First-principles data

[HSE06 hybrid DFT] D022 VAl₃ (I4/mmm, tetragonal), (110) biaxial strain, ε = +2%: volume = 15 Å³ per atom
[PET-MAD-S 1.6+D3(BJ) (machine-learned potential)] triclinic C₁₈H₁₀Cl₂O₂S₂ (P1̄, triclinic), -3.6% strain applied along the [100] axis: volume = 11 Å³ per atom [measured: unstrained C18H10Cl2O2S2 (P-1): volume = 11.20 Å³/atom (130 K, diffraction)]
[GW (G0W0@r2SCAN)] trigonal ordered GaTe₀.₅Se₀.₅ (P3̄m1, trigonal), pressure: 4 GPa: theoretical smallest direct gap = 1.320 eV [measured: GaTe0.5Se0.5 (alloy, monoclinic, C2/m): band gap = 1.8 eV (nanostructure, photoluminescence)]
[r2SCAN meta-GGA] cubic K₂HgF₆ (Fm3̄m, cubic): reflectance at 589 nm = 27.21 %, refractive index at 589 nm = 1.742, extinction coefficient at 589 nm = 1.433, refractive index at 193 nm = 1.436, extinction coefficient at 193 nm = 0.017
[DFT (PBEsol)] Ba3SrSi2O8 (Amm2): theoretical smallest direct gap = 3.346 eV
[HSE12] cubic PdSe₂ (Fd3̄m, cubic): theoretical band gap = 0.5 eV [measured: PdSe2 (distorted pyrite-type orthorhombic, Pbca): band gap = 0.4 eV]
[LAK] antiperovskite Sc₃InN, pressure: 3 GPa: volume = 18 Å³ per atom [measured: Sc3InN (Pm-3m) at ambient pressure: volume = 17.60 Å³/atom (diffraction)]
[optPBE-vdW] tetragonal Si (P4₃2₁2, tetragonal): onset of strong absorption (10 per μm) = 1.822 eV, reflectance at 589 nm = 58.61 %, refractive index at 589 nm = 7.085, extinction coefficient at 589 nm = 1.763, refractive index at 193 nm = 0.754, extinction coefficient at 193 nm = 2.665 [measured: Si (Fd-3m): refractive index = 3.4537 (at 1970.4 nm, 299 K)]
[DFT-LDA] triclinic C₁₀H₁₄O₄Pt (P1̄, triclinic) (remark: doubtful): hole mass (harmonic mean over directions) = 2.445 m_e
[DFT (PBEsol)] monoclinic PbTi₄O₉ (C2, monoclinic): transverse speed of sound in a polycrystal = 1.957 km/s, elastic Debye temperature = 276.9 K
[r2SCAN meta-GGA] double perovskite Ca₃WO₆, -1.2% strain applied along the [100] axis: volume = 13 Å³ per atom [measured: unstrained Ca3WO6 (P21/c): volume = 12.91 Å³/atom (diffraction)]
[MN15-L] trigonal Cs₂NaCrI₆ (P3̄m1, trigonal): largest spin moment on one atom = 3.599 μB
[mBEEF] 1T-Nb₂CS₂ (P3̄m1, trigonal), +0.75% shear, axes [11̄00] and [0001]: density of states within about 0.2 eV of the Fermi level = 0.292 states/eV per atom
[r2SCAN+D3(BJ)] Hf2Sn3S2Se8 (P3m1) (remark: doubtful): lattice constant c = 30.82 Å
[DFT (PBEsol)] SrCuIn3 (I4mm) (remark: without LO-TO splitting): top optical phonon = 195 cm⁻¹
[DFT (PBEsol)] W₂S₂SeTe, 2D sheet (remark: doubtful): electron affinity = 4.0 eV
[DFT (PBEsol)] Au3NbSeTe3 (R3m): hole mass (harmonic mean over directions) = 0.267 m_e, shear modulus (Hill average) = 18.56 GPa, Young's modulus (Hill average) = 46.98 GPa, elastic constant C11 = 56.61 GPa, elastic constant C12 = 21.04 GPa
[HSE06 hybrid DFT] tetragonal BaYSe₂F (P4/mmm, tetragonal): elastic constant C33 = 153.1 GPa, elastic constant C44 = 20.01 GPa, Poisson's ratio (Hill average) = 0.262, longitudinal speed of sound in a polycrystal = 4.562 km/s, transverse speed of sound in a polycrystal = 2.591 km/s, elastic Debye temperature = 285.7 K
[vdW-DF2] mu-Nb₆Co₇: density of states within about 0.4 eV of the Fermi level = 1.404 states/eV per atom, spin polarisation near the Fermi level = -1.72 %, largest spin moment on one atom = 0.577 μB
[r2SCAN meta-GGA] CrFe3S4 (P-43m) (remark: doubtful): volume = 20 Å³ per atom
[DFT (PBEsol)] RTP (RbTiPO₅), pressure: 2.5 GPa: theoretical smallest direct gap = 3.232 eV [measured: RbTiPO5 (Pna21) at ambient pressure: optical gap = 3.44 eV (along a, polarized transmission)]
[DFT (PBEsol)] monoclinic Ru₆Al₄SiGe (C2/m, monoclinic), -1% strain applied along the [100] axis: density of states within about 0.4 eV of the Fermi level = 0.559 states/eV per atom, energy relative to the unstrained cell = 1.364 meV/atom, uniaxial stress, positive in tension = -3.309 GPa
[HSE06 hybrid DFT] tetragonal Hf₃Au (P4/mmm, tetragonal) (remark: doubtful: it includes the strain energy of another functional's geometry): energy of formation = -0.3 eV per atom
[r2SCAN meta-GGA] tetragonal NiIn₄ (I4/mmm, tetragonal): density = 7.938 g/cm³, mean distance to the nearest neighbour = 2.887 Å, lattice constant a = 3.137 Å, lattice constant c = 22.02 Å, mean distance from the In site to its 12 nearest neighbours = 3.206 Å
[r2SCAN meta-GGA] tetragonal Pb₂RuTaO₆ (P4/mmm, tetragonal), pressure: 5 GPa: density of states within about 0.2 eV of the Fermi level = 0.210 states/eV per atom, spin polarisation near the Fermi level = -92.84 %, largest spin moment on one atom = 0.771 μB
[HSE06+D3] cubic Ne (Im3̄m, cubic), (001) biaxial strain, ε = +1%: mean electron mass = 0.76 electron masses [measured: unstrained Ne (solid, Fm-3m): electron mass = 0.5 m_e (from Wannier series of Xe impurity, impurity exciton spectra)]
[LAK] Hf3S5Te (P31m): theoretical smallest direct gap = 1.689 eV
[MS-B86bl] monoclinic BaTa₂Se₂S₄ (Cm, monoclinic), pressure: 0.5 GPa: hole mass (harmonic mean over directions) = 0.514 m_e
[r2SCAN meta-GGA] Ni2SiO4 (Fd-3m), at 10 GPa: volume = 9 Å³ per atom [measured: Ni2SiO4 (Fd-3m) at ambient pressure: volume = 9.30 Å³/atom (296 K, diffraction)]
[DFT (PBEsol)] monoclinic AuNiS₂ (P2/c, monoclinic): energy of formation = -0.3 eV per atom
[DD-RSH-CAM] orthorhombic GaAlSe₃ (Cmc2₁, orthorhombic), +1% strain applied along the [001] axis: theoretical band gap = 2.0 eV
[DFT (PBEsol)] tetragonal CrAuPd₆ (P4/mmm, tetragonal) (remark: not the ground state; without LO-TO splitting): top optical phonon = 221 cm⁻¹